Computed values

formula & symmetry & system & functional & atomic volume [Å³ per atom] & experiment \\
\hline
AlClS & P3m1, #156 & - & HSE06+D3 & 24.0 & - \\
Co2C & Pnnm & +1.2% uniaxial strain along [100] & r²SCAN+rVV10 & 8.8 & unstrained Co2C (Pnnm): volume 9.38 Å³/atom (diffraction) \\